{"compound": "rhombohedral Al2BiP", "space_group": "No. 166", "method": "r2SCAN meta-GGA", "E_form [eV atom⁻¹]": -0.06}
{"compound": "FeCoNi2", "space_group": "P4/mmm", "method": "EAM (force field)", "Hill-averaged shear modulus G_H [GPa]": 63.65, "isotropic Young's modulus in the Voigt–Reuss–Hill (VRH) scheme [GPa]": 168.7, "second-order elastic constant C11 [GPa]": 197.3, "second-order elastic constant C12 [GPa]": 144.7, "second-order elastic constant C13 [GPa]": 141.2, "second-order elastic constant C33 [GPa]": 197.1}
{"compound": "triclinic AlCu2InS2SeTe", "space_group": "No. 1", "system": "1:1 superlattice", "method": "r2SCAN meta-GGA", "hole eff. mass (directional harmonic avg.) [m₀]": 0.406}
{"compound": "orthorhombic HfSi2TaW2", "space_group": "No. 42", "method": "r2SCAN+SOC", "density of states within about 0.4 eV of the Fermi energy [states/eV per atom]": 0.599}
{"compound": "Hf2GaC", "space_group": "R-3m", "method": "DFT (PBEsol)", "volume per atom [Å^3/atom]": 15.8}
{"compound": "monoclinic CoCuPt", "space_group": "No. 12", "method": "BEEF-vdW", "calculated band-gap energy [eV]": 0.00}
{"compound": "orthorhombic SiTi3", "space_group": "No. 59", "method": "MS-PBEl", "reflectivity R(λ = 589 nm) [%]": 55.00, "refractive index n (λ = 589 nm)": 3.415, "k (589 nm)": 3.296, "refractive index n (λ = 193 nm)": 1.809, "k (193 nm)": 2.253}
{"compound": "trigonal MoNbNi6", "space_group": "No. 164", "system": "2:2 superlattice", "method": "WC", "density of states within about 0.4 eV of the Fermi energy [states/eV per atom]": 0.813}
{"compound": "tetragonal Li2RbSe2Tl", "space_group": "No. 99", "method": "DFT (PBEsol)", "E_form [eV atom⁻¹]": -0.99}
{"compound": "cubic AsCu3Se4", "space_group": "No. 215", "method": "HSE06 hybrid DFT", "density of states within about 0.4 eV of the Fermi energy [states/eV per atom]": 0.227}
{"compound": "tetragonal HfN2TiW4", "space_group": "No. 99", "system": "1:1 superlattice", "method": "MACE-MPA-0 (machine-learned potential)", "θ_D from elastic constants [K]": 389.7}
{"compound": "monoclinic As2BaIn4P2Sr3", "space_group": "No. 8", "system": "2:2 superlattice", "method": "HSE06 hybrid DFT", "E_form [eV atom⁻¹]": -0.78}
{"compound": "orthorhombic RuTa5", "space_group": "No. 65", "method": "PBEsol+DMFT", "maximum PM-phase persistent d-shell moment [Bohr magnetons]": 0.031, "largest instantaneous d-electron local moment [Bohr magnetons]": 1.524, "quasiparticle mass enhancement factor m*/m_b": 1.013}
{"compound": "hexagonal Br4H2LuSc", "space_group": "No. 187", "system": "1:1 superlattice", "method": "HSEsol", "calculated band-gap energy [eV]": 3.69}
{"compound": "tetragonal AlBi2GaSn", "space_group": "No. 123", "system": "2:2 superlattice", "method": "DFT (PBEsol)", "density [g/cm^3]": 8.206, "mean NN distance [Å]": 2.996, "cell length a [Å]": 3.885, "lattice constant c [Å]": 33.98, "average nearest-neighbor distance around Ga (CN = 4) [Å]": 2.747, "average nearest-neighbor distance around Al (CN = 4) [Å]": 2.747}
{"compound": "TiNiSi-type CoGeMn", "method": "DFT-LDA", "density of states within about 0.4 eV of the Fermi energy [states/eV per atom]": 0.690, "spin polarization near E_F [%]": -23.54, "highest spin magnetic moment among all atomic sites [Bohr magnetons]": 2.942, "measured": "ordered moment = 3.54 μB (for Mn, 1.2 K, neutron powder diffraction)"}